DFT results

WMoO6 (space group P2_1/c)
functional: r²SCAN
ρ: 5.85 g/cm^3
E_compound − E_competing phases: 3 meV per atom
cohesive energy per atom: 6.02 eV atom⁻¹

Ag3Zn(10-10) surface (space group P6_3/mmc)
functional: r²SCAN
surface formation energy: 0.93 J m-2

Li4HfTiO6 (space group C2/c)
functional: r²SCAN
enthalpy of formation: -2.94 eV atom⁻¹

YCuS2 (space group C2/m)
functional: r²SCAN+rVV10
ρ: 4.49 g/cm^3
E_compound − E_competing phases: 57 meV per atom
cohesive energy per atom: 5.22 eV atom⁻¹

K3NaRu2O8 (space group C2/c)
functional: r²SCAN
bulk modulus: 30 GPa

SrSc2O4(311) surface (space group Fd-3m)
functional: GGA-PBEsol
surface formation energy: 1.02 J m-2

FeCoGa2 (space group P4/mmm)
functional: r²SCAN
rigidity modulus: 47 GPa
tensile modulus: 128 GPa

Sc3Co (space group Pnma)
functional: r²SCAN
remark: the magnetic order is undecided
largest local moment: 0.24 μ_B
magnetisation μ0M: 0.00 T
absolute value of the spin polarization at EF: 0.00 %
energy of the lowest non-ferromagnetic order relative to the ferromagnetic state: -1 meV per magnetic atom

Ra3AcHf2Zr2O12 (space group Pn-3m)
functional: r²SCAN
cell volume per atom: 15.0 A^3/atom

Sc2Ga2Al5(001) surface (space group P4/mmm)
functional: the study of adsorption in HSE06 (starting from r²SCAN's structures)
Cl adsorption energy (HSE06): -0.98 eV

RbNaY2O4 (space group P6_3/mmc)
functional: r²SCAN
ρ: 4.73 g/cm^3
cohesive energy per atom: 5.68 eV atom⁻¹

VSbO5 (space group C2/c), neutral O vacancy
functional: r²SCAN
ΔM_tot per vacancy: 0.00 μ_B

SmRu2Si2 (space group Pnma)
functional: r²SCAN
rigidity modulus: 71 GPa
tensile modulus: 186 GPa

Co2MnGe (space group Cmcm)
functional: r²SCAN
magnetization M: 1.27 μB/atom
experiment: Co2MnGe (Fm-3m): saturation moment per atom 1.278 μB (saturation magnetisation)

CaH3IO6 (space group R3)
functional: HSE
calculated Eg (direct): 5.11 eV

Co5Ir2Pd8 (space group P-1)
functional: r²SCAN
largest local moment: 2.27 μ_B
magnetisation μ0M: 0.83 T
absolute value of the spin polarization at EF: 44 %
energy of the lowest non-ferromagnetic order relative to the ferromagnetic state: 20 meV per magnetic atom

TcBe3 (space group P6_3/mmc)
functional: r²SCAN
rigidity modulus: 59 GPa
tensile modulus: 159 GPa

Ba2TiO4 (space group I4/mmm)
functional: an optimally tuned hybrid (PBE-based)
tuned percentage of short-range HF exchange: 20.8 %
Wannier function spread (tuning orbital): 1.71 Å²

CoGe2(110) surface (space group Fm-3m), no spin
functional: r²SCAN
work function φ: 4.78 eV

CeHf7O16 (space group P1)
functional: r²SCAN
bulk modulus: 212 GPa

Cu2BeSiTe4 (space group Pmn21)
functional: r²SCAN+rVV10
magnetization M: 0.00 μB/atom

BeCdSn2As4 (space group I-42m)
functional: r²SCAN+rVV10
enthalpy of formation: -0.21 eV atom⁻¹

LuAlO3 (space group Pnma)
functional: HSE
high-frequency dielectric constant ε∞: 3.69
lowest zone-centre optical mode frequency: 95 cm⁻¹
maximum zone-center phonon frequency with LO-TO splitting: 764 cm⁻¹

Mg13Cu15Be5 (space group P3m1)
functional: GGA-PBEsol
magnetization M: 0.00 μB/atom